LiAgTiF6 (space group P321) by r2SCAN → bulk modulus B 43 GPa
calcite-type ScBO3 (space group R-3c) by HSE06 → calculated smallest direct band-gap energy E_g,dir 6.29 eV, density 3.44 g/cm³, E_compound − E_competing phases -20 meV/atom [lab value: density 3.45 g/cm³ (calcite type)]
Sr6CdSn(BO3)6 (space group R-3), (11-20) surface by G₀W₀@r²SCAN, with the vacuum from r²SCAN (remark: about 2.3 eV more on a face of like energy) → EA (G0W0) -0.49 eV, ionisation potential of the most stable crystal face from one-shot GW 6.12 eV
HfOsAs (space group F-43m, cubic), (1 1 0)-oriented surface by r2SCAN → surface energy σ 1.45 J/m^2
Ca3La2Ag3NbF18 (space group Pm) by r2SCAN → modulus of elasticity in shear 29 GPa, tensile modulus 78 GPa
CuAlO(AsO4) (space group P21/c), (011) surface by r2SCAN → surface energy σ 0.83 J/m^2
Ba2Y2O5 (space group C2/m), interstitial Cu by r²SCAN, against HSE06's band edges → acceptor level position above E_v 3.77 eV, depth ΔE of the deepest defect level from the closer of E_c and E_v 0.91 eV
TcNi (space group P4/mmm, tetragonal) by r2SCAN → calculated E_g 0.00 eV
NbW4 (space group C2/m, monoclinic), (0 0 1)-oriented surface by r2SCAN → surface energy σ 3.61 J/m^2
ordered Ba0.75Ca0.25CrP2O8 (space group C2, monoclinic) by r²SCAN+U → density 3.80 g/cm³, E_compound − E_competing phases 26 meV/atom
Th4Ge3N2 (space group C2/m, monoclinic), (1 0 -1)-oriented surface by r2SCAN → surface energy σ 1.12 J/m^2
Sn7TeI12 (space group R-3, rhombohedral) by the study of doping limits (r²SCAN+rVV10, against HSE06's band edges) → n-type Fermi-level pinning position below the conduction band edge 1.012 eV, p-type Fermi level limit above E_v 0.17 eV
A15 Cr3Si, (1 1 1)-oriented surface by r2SCAN → surface energy σ 2.45 J/m^2
1T-IrTe2 by r²SCAN+D4 → modulus of elasticity in shear 25 GPa, tensile modulus 67 GPa
Hg3In2Te6 (space group C2, monoclinic) by r2SCAN → ε_∞ (r2SCAN) 10.70
Y2ScPt (space group Pnma, orthorhombic) by r2SCAN → bulk modulus B 61 GPa
Sr8RhZr7O24 (space group P-1, triclinic) by r²SCAN0 → formation enthalpy -3.42 eV/atom
Lu2CdS4 (space group Fd-3m) by r²SCAN+rVV10 → density 5.87 g/cm³, E_compound − E_competing phases -24 meV/atom, cohesion energy 5.18 eV/atom [lab value: density 5.85 g/cm³ (spinel)]
BaBiSe3 (space group P212121, orthorhombic) by derived from a search for surface states (r²SCAN+rVV10) (remark: may differ on a face or cut of like energy; a narrow gap among heavy atoms, without spin-orbit coupling) → surface-to-bulk band gap ratio (semilocal DFT) 58 %
Ca2Pd3Au4 (space group Fmmm, orthorhombic) by r2SCAN → density 11.58 g/cm³, E_compound − E_competing phases -34 meV/atom, cohesion energy 3.98 eV/atom, electronic DOS g(E_F) 0.29 per eV per atom
CsCu3S2 (space group C2/m, monoclinic) by r2SCAN → calculated E_g 1.00 eV
Li2Sn2Se3 (space group P-1, triclinic) by r2SCAN → magnetic moment per atom 0.00 μB/atom
ScSbTe3 (space group P21/m, monoclinic) by r²SCAN+rVV10 → bulk modulus B 29 GPa
Ca4LaO(BO3)3 (space group Cm, monoclinic), (0 1 0)-oriented surface by HSE06, as a correction to r²SCAN (remark: a learned potential puts a cut that couldn't be used 0.30 J/m² lower) → E_vac − E_C (HSE06) 0.43 eV, IP_HSE06 6.49 eV
SrAcRh (space group R-3m, rhombohedral) by rev-vdW-DF2 → density 6.47 g/cm³, E_compound − E_competing phases 54 meV/atom, electronic DOS g(E_F) 0.23 per eV per atom
Ca2Ni12As7 (space group P-6, hexagonal), (10-10)-oriented surface by RPBE (remark: on the NiAs side of (10−10), next to Ni) → transition-state energy E_TS for dissociative adsorption of H2 with the RPBE functional 0.32 eV
LaRhGe3 (space group I4mm, tetragonal) by r2SCAN → atomic volume 19.9 Å³/atom
InSb3O6 (space group R-3, rhombohedral) by r²SCAN+rVV10 → density 5.91 g/cm³, E_compound − E_competing phases 161 meV/atom, cohesion energy 4.22 eV/atom
argyrodite Cu8SiS6 by DD-r²SCANH with spin-orbit coupling → calculated E_g 1.77 eV [lab value: Cu8SiS6 (phase matching PDF 00-039-1198, Pmn21): band gap 1.84 eV (film, photoluminescence)]
MoAl31Bi16P16 (space group C2, monoclinic) by r²SCAN+rVV10 (remark: the magnetic order is undecided) → magnetic moment per atom 0.05 μB/atom
Ba8Sr8Ca8Mo8O47S (space group Imm2, orthorhombic) by r2SCAN → atomic volume 14.7 Å³/atom
Zn15NiO16 (space group Cm, monoclinic) by r²SCANh → atomic volume 11.7 Å³/atom